First-principles data

Formula; Symmetry; System; Theory; Remark; Result; lab value
langasite-type SnGa5La3O14; -; biaxially strained by -3% in the (0001) plane, cell otherwise fixed; DFT-HSE06; -; "mean distance to the nearest neighbour 1.902 Å; shortest distance from Ga to its first shell of neighbours 1.792 Å; longest distance from Ga to its first shell of neighbours 1.847 Å"; -
W3CrTa4N4; I4mm; +1.5% (001) biaxial strain; MACE-MPA-0 (machine-learned potential); -; volume 12 Å³/atom; -
GaCuMg4; I422; at 2 GPa; DFT-r2SCAN; -; volume 18 Å³/atom; -
SnIn2I6; R3; -; PBEsol+D3(BJ); doubtful: it includes the strain energy of another functional's geometry; energy of formation -0.8 eV/atom; -
HfZrSnSe6; P3m1; at 1 GPa; SCAN; -; theoretical band gap 0.0 eV; -
Cu2SiSe3; Cc; +1.5% (100) biaxial strain; DFT-PBEsol; -; "onset of strong absorption (10 per μm) 1.136 eV; reflectance at 589 nm 34.32 %; refractive index at 589 nm 3.464; extinction coefficient at 589 nm 1.081; refractive index at 193 nm 2.061; extinction coefficient at 193 nm 2.045"; -
InAl4AsSb4; Imm2; on the lattice of GaAl4AsSb4; optPBE-vdW; -; mean electron mass 0.18 m_e; -
Ba2TcO4; I4/mmm; -; DFT-PBEsol; doubtful: two programs disagree under PBEsol; energy of formation -2.4 eV/atom; -
defect chalcopyrite Al2CdSe4; I-4; +1.6% (001) biaxial strain; DFT-PBEsol; -; volume 26 Å³/atom; unstrained Al2CdSe4 (I-4): volume 25.20 Å³/atom (diffraction)
Sn2Hf3S3Se7; P3m1; -; r²SCAN+rVV10; -; energy of formation -1.2 eV/atom; -
Cu3AsSe4; I-42m; +1% biaxial strain in the (110) plane; MACE-MPA-0 (machine-learned potential); -; "energy relative to the unstrained cell 1.047 meV/atom; mean in-plane stress, positive in tension 0.750 GPa"; -
Cs2AuP; Cmcm; -; DD-RSH-CAM; -; theoretical smallest direct gap 1.742 eV; -
UCu2As2; P-3m1; -; DFT-HSE06; doubtful: it includes the strain energy of another functional's geometry; energy of formation -0.7 eV/atom; -
AlCo3; Pm-3m; +3% biaxial strain in the (001) plane; PBEsol+SOC; -; net moment 0.9 μB/atom; -
Sr4OSe3; P4/mmm; -; DFT-HSE06; -; theoretical smallest direct gap 2.632 eV; -
AlB7P6As2; P3m1; -; HSEsol; -; density of states within about 0.4 eV of the Fermi level 0.122 states/eV per atom; -
Nb6C5N; P-31m; -1.5% (0001) biaxial strain; PET-OMAD-S (machine-learned potential); -; "energy relative to the unstrained cell 9.389 meV/atom; mean in-plane stress, positive in tension -9.469 GPa"; -
HMgOF; Pmn21; -; DFT-r2SCAN; -; theoretical band gap 5.9 eV; -
Mn3SrO4; Cmmm; -; DFT-r2SCAN; -; "density of states within about 0.2 eV of the Fermi level 0.282 states/eV per atom; spin polarisation near the Fermi level -0.44 %; largest spin moment on one atom 3.798 μB"; -
PtAgF6; C2/m; -; DFT-PBEsol; -; energy of formation -1.3 eV/atom; -
Cu2Rh6Ca3Ba; R3m; -3.6% [0001] uniaxial strain; DFT-PBEsol; -; "density of states within about 0.4 eV of the Fermi level 0.904 states/eV per atom; energy relative to the unstrained cell 10.21 meV/atom; uniaxial stress, positive in tension -5.331 GPa"; -
TiCr5Ge2; P-4m2; at 12 GPa; DFT-r2SCAN; -; density of states within about 0.2 eV of the Fermi level 0.615 states/eV per atom; -
GaIr2Ti; I4/mmm; -1% [001] uniaxial strain; PET-OMat-S (machine-learned potential); -; volume 15 Å³/atom; -
KBrF2; R-3m; -; DFT-r2SCAN; -; "hole mass (harmonic mean over directions) 2.244 m_e; elastic constant C11 27.14 GPa; elastic constant C12 14.57 GPa; elastic constant C13 17.70 GPa; elastic constant C33 31.21 GPa"; -